{"compound": "Cs2NaCuO2", "space_group": "C2/m", "method": "MACE-MPA-0 (machine-learned potential)", "formation enthalpy [eV per atom]": -1.1}
{"compound": "alpha-WC", "method": "PBEsol", "N(E) within ~0.2 eV of EF [states/eV per atom]": 0.146}
{"compound": "willemite-II Si3N4", "space_group": "I-43d", "system": "at 8 GPa", "method": "WC", "remark": "without LO-TO splitting", "maximum zone-center phonon frequency (no LO-TO splitting) [cm-1]": 956, "experiment": "Si3N4 (P63/m) at ambient pressure: highest zone-centre phonon = 1047 cm⁻¹ (Raman)"}
{"compound": "TiSiC2", "space_group": "No. 156", "system": "cell parameters taken from HfSiC2", "method": "PBEsol", "computed min. direct gap [eV]": 0.952}
{"compound": "H2CdGeO4", "space_group": "No. 6", "method": "PBE+D3(BJ)", "directionally averaged hole effective mass (harmonic mean) [m0]": 1.498}
{"compound": "Mg2TiGeO6", "space_group": "R3", "system": "+2.4% biaxial strain in the (0001) plane", "method": "rigid-ion Morse (force field)", "strain energy per atom [meV per atom]": 15.31, "average in-plane stress (tensile positive) [GPa]": 9.654}
{"compound": "wurtzite CdO", "system": "(11-20) in-plane biaxial strain of +1%", "method": "PET-OMat-S (machine-learned potential)", "remark": "without LO-TO splitting", "maximum zone-center phonon frequency (no LO-TO splitting) [cm-1]": 425, "experiment": "unstrained CdO (rocksalt, Fm-3m): highest zone-centre phonon = 262 cm⁻¹ (infrared measurements)"}
{"compound": "CuAu-ordered In0.5Ga0.5Sb", "space_group": "No. 115", "system": "under +3.6% shear between [110] and [001]", "method": "PBEsol", "mean nearest-neighbor separation [Å]": 2.695, "shortest In–neighbor distance in the first coordination shell [Å]": 2.790, "d_max from In to its first coordination shell [Å]": 2.811}